Q: What does r2SCAN+U give for Cu3Fe8GeO16 (space group P-4m2, tetragonal)?
A: The rigidity modulus is 59 GPa and the elastic modulus is 157 GPa.

Task: estimate the DFT-r2SCAN result for indium(III) sulfide (space group R-3, rhombohedral).
Answer: formation energy per atom -0.73 eV/atom
As measured, In2S3 (I41/amd) has a formation enthalpy of -356 kJ/mol.

Q: What does r2SCAN+U give for HfTi3O5 (space group P1, triclinic)?
A: The average volume per atom is 11.3 Å³/atom.

Q: What does DFT-r2SCAN give for Ti8Si (space group Fmmm, orthorhombic)?
A: The magnetic moment is 0.06 Bohr magnetons per atom.

Q: What does PBEsol+DMFT at 600 K with a fixed double counting, paramagnetic give for TaNiB (space group Pmmn, orthorhombic)?
A: The DMFT spectral gap in the paramagnetic state is 0.0 eV, the m*/m_band (DMFT) is 1.13, the coefficient of the T-linear electronic heat capacity per formula unit in DMFT is 3.1 mJ/(mol K²), the maximum root-mean-square z component of the instantaneous local moment in DMFT is 1.08 μB and the maximum persistent local magnetic moment along one axis in the paramagnetic state (DMFT) is 0.06 μB.

Q: What does DFT-HSE06 give for FeMoO3 (space group C2/m)?
A: The highest magnetic moment on any atom is 3.37 μB, the magnetisation μ_0M is 0.40 T and the FM stabilisation energy against the most favourable competing order is -110 meV per magnetic atom.

Q: What does AFQMC on the volume (with the RPA's size correction) give for AcMgAgSb2 (space group P3m1, trigonal)?
A: The AFQMC equilibrium volume is 29.43 Å³/atom, the auxiliary-field quantum Monte Carlo correction to the volume is -0.7 % and the bulk modulus from auxiliary-field quantum Monte Carlo is 57 GPa.

Task: estimate the DFT-PBEsol result for Hf2ZrNi9 (space group P-3m1, trigonal).
Answer: rigidity modulus 83 GPa and elastic modulus 219 GPa

Q: What does DFT-r2SCAN give for NiAlGe (space group P4/nmm, tetragonal) (NSP calculation)?
A: The formation energy per atom is -0.34 eV/atom.

Task: estimate the r2SCAN+U result for NiWO4 (space group P21212).
Answer: formation energy per atom -1.84 eV/atom
Experimentally, NiWO4 (monoclinic, P2/c) has a formation enthalpy of -1128.8 kJ/mol (298 K).

Q: What does DFT-r2SCAN give for gold dioxide (space group P21/c, monoclinic)?
A: The formation energy per atom is 0.13 eV/atom.

Q: What does DFT-r2SCAN give for Ag2RhHfO5 (space group C2/m)?
A: The highest magnetic moment on any atom is 0.47 μB, the magnetisation μ_0M is 0.00 T and the FM stabilisation energy against the most favourable competing order is -1 meV per magnetic atom.

Q: What does DFT-r2SCAN give for Ni7B (space group P4/mbm, tetragonal) (remark: the magnetic order is undecided)?
A: The magnetic moment is 0.45 Bohr magnetons per atom.

Task: estimate the r2SCAN+rVV10 result for LaBiSnO6 (space group P2/c, monoclinic).
Answer: calculated lowest direct bandgap 1.48 eV

Task: estimate the DFT-r2SCAN result for Nb6Mn6BeSi3BP (space group P3, trigonal).
Answer: average volume per atom 13.6 Å³/atom

Q: What does r2SCAN+rVV10 give for La4CuP4O (space group Cm)?
A: The density ρ is 5.42 g/cc, the signed distance to the hull of all other phases (positive above) is 79 meV/atom, the E_coh per atom is 5.63 eV/atom and the N(E_F) is 0.13 per eV per atom.

Task: estimate the DFT-r2SCAN result for Fe2Co3Ge (01-12) (space group P-3m1, trigonal).
Answer: workfunction 4.79 eV

Q: What does DFT-r2SCAN give for Co7H (space group R-3m)?
A: The magnetic moment is 1.40 Bohr magnetons per atom.

Q: What does DFT-r2SCAN give for Fe2Se3 (space group P-3m1)?
A: The degree of spin polarisation of a current flowing in the best direction is 0.00 %, the maximal altermagnetic spin-splitting energy is 0.00 eV and the avg. altermagnetic splitting ΔE_avg is 0.000 eV.

Q: What does G0W0 from r2SCAN, before the exciton give for InGaS3 (space group Pnnm, orthorhombic)?
A: The calculated G0W0 band gap without excitonic effects is 3.02 eV.

Q: What does DFT-r2SCAN give for Sr4Ca2PbSnO2 (space group P4/mmm)?
A: The magnetic moment is 0.00 Bohr magnetons per atom.

Task: estimate the DFT-r2SCAN result for Li3CaMnN3 (space group R-3, rhombohedral).
Answer: formation energy per atom -0.81 eV/atom

Q: What does DFT-r2SCAN give for Ca4As2Te (space group I-42d)?
A: The magnetic moment is 0.00 Bohr magnetons per atom.

Task: estimate the the learned potential PET-MAD, at its own relaxed structure and not DFT's result for LaAl4Si3 (space group P21/m, monoclinic).
Answer: volume V after geometry optimisation with a machine-learned force field 20.50 Å³/atom, ML-potential energy of formation for structures optimised with the same potential -0.188 eV/atom and MLIP energy above competing phases (MLIP-relaxed structures) 104 meV/atom

Q: What does r2SCAN with spin-orbit coupling give for SrCaFe2As3P (space group Pm)?
A: The average spin splitting at the Fermi level (r2SCAN) is 17 meV.

Q: What does DFT-r2SCAN give for TaMoFe4 (space group P63mc)?
A: The magnetic moment is 1.71 Bohr magnetons per atom.

Task: estimate the r2SCAN+rVV10 result for KCuTe3 (space group P21/m).
Answer: relative mass taken up as O2 in the first step 3.0 %

Q: What does DFT-r2SCAN give for Re3FeB4 (space group P-6m2)?
A: The magnetic moment is 0.00 Bohr magnetons per atom.

Q: What does DFT (LDA) give for CsCl-type ruthenium monosilicide?
A: The occupied Ru d-band center is -3.62 eV.

Task: estimate the DFT-r2SCAN result for the (210) surface of rock-salt PbSe (space group Fm-3m).
Answer: surface energy per unit area 0.30 J/m^2

Q: What does r2SCAN+rVV10 give for MnSb2Se5 (space group P21/m)?
A: The magnetic moment is 0.38 Bohr magnetons per atom.

Task: estimate the DFT-r2SCAN result for CaNb2O4 (space group Pbcm).
Answer: average volume per atom 12.6 Å³/atom
When CaNb2O4 (Pbcm) is measured, the volume is 12.55 Å³/atom (diffraction).